## CaZnOS (P6<sub>3</sub>mc), under uniaxial strain of -0.75% in the [11-20] direction
r2SCAN results
lowest optical phonon at the zone centre (negative if imaginary): 70.14 cm⁻¹
mean electronic relative permittivity: 4.437
long-wavelength refractive index (mean over directions): 2.107

## MoSiGe (P3<sub>2</sub>12), (0001) in-plane biaxial strain of -0.75%
PET-MAD-S 1.6 (machine-learned potential) results
volume: 14.0 Å³ per atom

## Al<sub>2</sub>B<sub>3</sub>P<sub>4</sub>Sb (R3m)
r2SCAN results
remark: without LO-TO splitting
top optical phonon: 757 cm⁻¹

## GeIBr<sub>2</sub> (C2/m), under 8 GPa pressure
RS-DDH results
computed band gap: 2.88 eV

## Cd<sub>3</sub>Hg<sub>2</sub>Zn<sub>3</sub>S<sub>8</sub> (P3m1), (0001) in-plane biaxial strain of -3%
PBEsol results
lowest optical phonon at the zone centre (negative if imaginary): 16.49 cm⁻¹

## B<sub>2</sub>NP (R3m), (0001) in-plane biaxial strain of +0.75%
SevenNet-l3i5 (machine-learned potential) results
energy relative to the unstrained cell: 1.577 meV/atom
mean in-plane stress, positive in tension: 4.025 GPa

## Cs<sub>3</sub>RbAu<sub>2</sub>P<sub>2</sub> (Pm), (001) in-plane biaxial strain of +1.5%
PBEsol results
volume: 33.0 Å³ per atom

## ScInS2 (P63/mmc)
N12 results
remark: doubtful
mean electron mass: 0.43 electron masses

## zinc-blende BeSe
r²SCAN+D4 results
remark: without LO-TO splitting
top optical phonon: 504 cm⁻¹
measured: BeSe (F-43m): highest zone-centre phonon = 501 cm⁻¹ (film, Raman scattering)

## Ga4AlInN2As4 (P1)
PET-OMat-S (machine-learned potential) results
bulk modulus: 73 GPa

## Sr<sub>2</sub>ScNbO<sub>6</sub> (C2/m)
vdW-DF-cx results
mean electron mass: 0.69 electron masses

## Na<sub>3</sub>LuBr<sub>6</sub> (R3)
PET-MAD-S 1.6+D3(BJ) (machine-learned potential) results
lowest optical phonon at the zone centre (negative if imaginary): 50.62 cm⁻¹

## BaLaS<sub>2</sub>F (P4/nmm), (100) in-plane biaxial strain of +0.5%
PBEsol results
energy relative to the unstrained cell: 0.378 meV/atom
mean in-plane stress, positive in tension: 0.480 GPa

## WRu3C4 (R3m)
HSE06 results
bulk modulus: 231 GPa

## Zr<sub>4</sub>Sc<sub>2</sub>C<sub>3</sub> (C2/m)
PET-MAD-S 1.6 (machine-learned potential) results
remark: without LO-TO splitting
top optical phonon: 546 cm⁻¹

## GaN (P4<sub>2</sub>/mnm), under 8 GPa pressure
r2SCAN results
computed band gap: 2.55 eV
measured: GaN (wurtzite, P63mc) at ambient pressure: band gap = 3.39 eV (298 K)

## SrCaC4N4S4 (C2)
PET-OMAD-S (machine-learned potential) results
volume: 17.7 Å³ per atom

## ZrTe2 (R-3m), at 1.5 GPa
r²SCAN+D3(BJ)-ATM+SOC results
density of states within about 0.2 eV of the Fermi level: 0.252 states/eV per atom
mean Fermi velocity: 4.915 10⁵ m/s

## CsBrF2 (Pnnm)
LDA results
energy of formation: -2.02 eV per atom

## cubic perovskite CsCdCl<sub>3</sub>
B3PW91 results
computed band gap: 3.32 eV
measured: CsCdCl3 (P63/mmc): optical gap = 4.75 eV (optical absorption)

## Fe<sub>2</sub>CoPt<sub>3</sub> (P2/m)
PBEsol results
computed band gap: 0.00 eV

## Zr<sub>2</sub>Sn (I4/mmm), at the lattice parameters of Ta<sub>2</sub>Sn
mBEEF results
density of states within about 0.2 eV of the Fermi level: 0.684 states/eV per atom
mean Fermi velocity: 3.673 10⁵ m/s

## Ba<sub>2</sub>TiTaO<sub>6</sub> (P4/mmm)
r2SCAN results
density: 7.465 g/cm³
mean distance to the nearest neighbour: 2.173 Å
lattice constant a: 4.052 Å
lattice constant c: 8.122 Å
mean distance from the Ti site to its 6 nearest neighbours: 2.036 Å

## BaSI (Immm)
r2SCAN results
remark: doubtful
hole mass (harmonic mean over directions): 3.696 m_e